ordered Cd0.5Zn0.5Cl2 (C2/m, monoclinic) / r2SCAN+D3(BJ) (remark: without LO-TO splitting) / top optical phonon 249 cm-1
beta-bismuth monoiodide, (001) biaxial strain, ε = +4.5% / revPBE+D3 / calculated smallest direct gap 0.471 eV; vs observed: BiI (C2/m): band gap = 0.12 eV (at 316 K, by angle-resolved photoemission, on a single crystal)
MgZn7S6Se2 (P3m1, trigonal), (0001) biaxial strain, ε = -1.5% / r2SCAN+rVV10 / hole mass (harmonic mean over directions) 0.440 m_e
orthorhombic strontium stannate (Pnma, orthorhombic) / PBE0@PBE / calculated band gap 4.16 eV; vs observed: optical gap = 4.06 eV (perovskite)
VSSe, sheet, on the lattice of MoSSe / GGA-PBE / largest spin moment on one atom 0.951 μB
Pt3Ni4 (C2/m, monoclinic), without spin polarization / GGA-PBE / lattice constant a 11.36 Å / lattice constant b 2.694 Å / lattice constant c 6.387 Å / density 14.87 g/cm³ / mean distance to the nearest neighbour 2.530 Å
Mn3ZnO4 (R-3m, rhombohedral) / MACE-MPA-0 (machine-learned potential) (remark: without LO-TO splitting) / top optical phonon 455 cm-1
thorium diantimonide (ThSb2) (P4/nmm, tetragonal), (110) biaxial strain, ε = +1.5% / PET-OMat-S (machine-learned potential) / energy relative to the unstrained cell 6.046 meV/atom / mean in-plane stress, positive in tension 2.126 GPa
Mg2AuAg (Fm-3m, cubic) / DFT-LDA / volume 16.7 Å³/atom
zinc-blende gallium(III) phosphide / GFN1-xTB (tight binding) / volume 22.5 Å³/atom; vs observed: volume = 20.24 Å³/atom (diffraction)
ordered Bi2S1.5Te1.5 (R3m, rhombohedral) / PBE+D3(BJ) / lowest optical phonon at the zone centre (negative if imaginary) 19.49 cm⁻¹
HfNb2VC4 (R3m, rhombohedral) / PET-OMat-S (machine-learned potential) / energy of formation -0.60 eV/atom
Ti2SiN4 (I-42d, tetragonal) / PET-OMAD-S+D3(BJ) (machine-learned potential) / lowest optical phonon at the zone centre (negative if imaginary) 113.6 cm⁻¹
hcp Ag (P63/mmc), +1.5% biaxial strain in the (0001) plane / GGA-PBEsol / volume 17.0 Å³/atom; vs observed: unstrained Ag (P63/mmc): volume = 17.81 Å³/atom (diffraction)
CaMgNCl (I-4m2, tetragonal) / PBE+rVV10L (remark: doubtful) / hole mass (harmonic mean over directions) 2.791 m_e
hcp Pd (P63/mmc), +1% biaxial strain in the (10-10) plane / r2SCAN meta-GGA (remark: without LO-TO splitting) / top optical phonon 204 cm-1
RuCuAl12 (Amm2, orthorhombic) / PET-OMat-S (machine-learned potential) (remark: without LO-TO splitting) / top optical phonon 415 cm-1
BAs (P63/mmc) / SevenNet-0 (machine-learned potential) (remark: doubtful: it includes the strain energy of another functional's geometry) / energy of formation 0.36 eV/atom
GeSi2 (Imm2, orthorhombic), (001) biaxial strain, ε = -0.8% / GW (G0W0@PBE) / calculated smallest direct gap 1.576 eV
CdZnO2 (R3m) / r2SCAN meta-GGA / shear modulus (Hill average) 23.69 GPa / Young's modulus (Hill average) 66.70 GPa / elastic constant C11 155.3 GPa / elastic constant C12 92.58 GPa / elastic constant C13 96.31 GPa
TaNiSi (F-43m) / revPBE / lowest optical phonon at the zone centre (negative if imaginary) 227.6 cm⁻¹
Fe7O8 (R-3m, rhombohedral), uniaxial [0001] strain of -4.5% / GGA-PBEsol / calculated band gap 0.00 eV
kappa-aluminum oxide / r2SCAN meta-GGA / longest distance from Al to its first shell of neighbours 2.241 Å
Mg2CdZnO4 (R3m, rhombohedral), under an applied pressure of 4.5 GPa / PBE0 / calculated smallest direct gap 3.690 eV
AuGaTe2 (P-6m2) / r2SCAN meta-GGA / density of states within about 0.4 eV of the Fermi level 0.460 states/eV per atom
ordered Ge0.7Si0.3 (R3m, rhombohedral), biaxially strained by +3% in the (0001) plane, cell otherwise fixed / GGA-PBEsol / mean in-plane stress, positive in tension 4.942 GPa
spinel Ni3O4 / GGA-PBE / net moment 0.00 μB/atom
V3Hf2Ta3C8 (Pm, monoclinic) / GGA-PBEsol / density of states within about 0.4 eV of the Fermi level 0.451 states/eV per atom
Ge2BiAsTe5 (P3m1, trigonal) / SevenNet-0 (machine-learned potential) (remark: doubtful: it includes the strain energy of another functional's geometry) / energy of formation -0.13 eV/atom
Al4TeSe2S (P3m1, trigonal), in the Ga4TeSe2S lattice / DFT-LDA / calculated band gap 0.57 eV
Cd3SeTe2 (P-6m2, hexagonal) / GGA-PBEsol / density of states within about 0.2 eV of the Fermi level 0.331 states/eV per atom
TaWS4 (P-3m1, trigonal), biaxially strained by +2.4% in the (0001) plane, cell otherwise fixed / PBE+D3(BJ) (remark: doubtful) / density of states within about 0.4 eV of the Fermi level 0.325 states/eV per atom